Compound & Symmetry & Case & Method & Remark & Result & measured \\
\hline
SrGaN & P4/nmm & - & LDA & without LO-TO splitting & highest zone-center phonon 689 cm-1 & - \\
SrPdP & P6$_{3}$/mmc & - & HISS+SOC & - & density of states within about 0.2 eV of the Fermi level 0.217 states/eV per atom & - \\
Ag$_{4}$InBi$_{3}$Sb$_{4}$ & Pm & with the lattice vectors of Ag$_{4}$InSn$_{3}$Sb$_{4}$ & PBEsol & without LO-TO splitting & highest zone-center phonon 157 cm-1 & - \\
NaZnP & P6$_{3}$/mmc & - & MACE-MPA-0 (machine-learned potential) & - & shear modulus (Hill average) 25.54 GPa; Young's modulus (Hill average) 64.29 GPa; elastic constant C11 127.6 GPa; elastic constant C12 57.74 GPa; elastic constant C13 18.26 GPa; elastic constant C33 40.10 GPa & - \\
Na$_{4}$Au$_{2}$PSb & Amm2 & - & r2SCAN & - & density 5.621 g/cm³; mean distance to the nearest neighbour 2.756 Å; lattice constant a 5.780 Å; lattice constant b 8.977 Å; lattice constant c 7.271 Å; mean distance from the Au site to its 4 nearest neighbours 2.715 Å & - \\
AgAlTe2 & I-42d & - & optB86b-vdW & - & volume 31 Å³/atom & volume 29.31 Å³/atom (diffraction) \\
In$_{2}$AlGaS$_{2}$Se$_{2}$ & Pm & - & rVV10 & - & formation energy -0.6 eV/atom & - \\
Y2ScGaN4 & Pmmm & on the lattice of Y2ScInN4 & M06-SX & - & calculated band gap 1.7 eV & - \\
TiNbSi$_{2}$ & Immm & - & PBEsol & - & volume 15 Å³/atom & - \\
RbO$_{2}$Cl & Cmcm & -1% biaxial strain parallel to (001) & r2SCAN+D4 & - & energy relative to the unstrained cell 0.565 meV/atom; mean in-plane stress, positive in tension -0.464 GPa & - \\
La$_{4}$Mg$_{3}$Ga & R$\bar{3}$m & pressurized to 1 GPa & BEEF-vdW & - & density of states within about 0.2 eV of the Fermi level 1.101 states/eV per atom & - \\
Sr$_{2}$Sc$_{2}$Si$_{2}$PN$_{5}$ & P1 & - & PBEsol & - & lowest optical phonon at the zone centre (negative if imaginary) 95.15 cm⁻¹; mean electronic relative permittivity 6.868; long-wavelength refractive index (mean over directions) 2.621 & - \\
C15 TiCo$_{2}$ & Fd$\bar{3}$m & strained +1.8% in shear between [001] and [110] & MEAM (force field) & - & energy relative to the unstrained cell 1.209 meV/atom; shear stress 1.771 GPa & - \\
InGaSb$_{2}$ & Pmm2 & - & PBEsol & - & density of states within about 0.2 eV of the Fermi level 0.394 states/eV per atom; mean Fermi velocity 10.05 10⁵ m/s & - \\
Sn2Mg2S3Se & Pmm2 & - & r2SCAN+SOC & doubtful & hole mass (harmonic mean over directions) 0.508 m_e & - \\
BaTaO3 & Pm-3m & - & r2SCAN & - & density of states within about 0.2 eV of the Fermi level 0.236 states/eV per atom; Drude plasma energy (mean over directions) 4.876 eV; resistivity times mean free path, ρλ (mean over directions) 15.11 10⁻¹⁶ Ω m² & - \\